DFT results

[HSE06 hybrid DFT] ordered ZnSn0.5Ge0.5N2 in Pmn21: theoretical E_g = 1.98 eV
[HSE06 hybrid DFT] TlTiSbO6 in P312: theoretical E_g = 3.07 eV
[HSE06 hybrid DFT] CdGaSbS in R3m: theoretical E_g = 0.91 eV
[HSE06 hybrid DFT] BaCaSn in Pnma: theoretical E_g = 0.60 eV
[HSE06 hybrid DFT] cesium tellurite in P321: theoretical E_g = 4.71 eV
[HSE06 with spin-orbit coupling] chalcopyrite CuGaTe2 in I-42d: theoretical E_g = 1.07 eV [lab value: band gap = 1.24 eV (chalcopyrite)]
[HSE06 with spin-orbit coupling] chalcopyrite cadmium tin phosphide in I-42d: theoretical E_g = 1.14 eV [lab value: band gap = 1.17 eV]
[G0W0 with spin-orbit coupling] lanarkite-type dilead molybdate: theoretical E_g = 4.52 eV [lab value: band gap = 4.25 eV (single crystal, optical absorption edge)]
[r²SCAN+rVV10] SrZn2P2 in P-3m1: theoretical E_g = 1.05 eV [lab value: band gap = 1.7 eV (powder, diffuse reflectance)]
[r2SCAN meta-GGA] RhGa2Si2 in C2/m: theoretical E_g = 0.00 eV
[HSE06 hybrid DFT] InGa2N3 in Cmc21: theoretical E_g = 2.16 eV
[DD-RSH-CAM with spin-orbit coupling] ordered Rb0.5Na0.5TaO3 in Amm2: theoretical E_g = 4.58 eV
[HSE06 hybrid DFT] lithium trititanate in P21/m: theoretical E_g = 4.81 eV
[HSE06 hybrid DFT] Cd6SnO8 in Fm-3m: theoretical E_g = 1.44 eV
[HSE06 hybrid DFT] AgCuZnSiTe4 in I-4: theoretical E_g = 1.64 eV
[HSE06 hybrid DFT] Ag2MgSiSe4 in Pc: theoretical E_g = 2.32 eV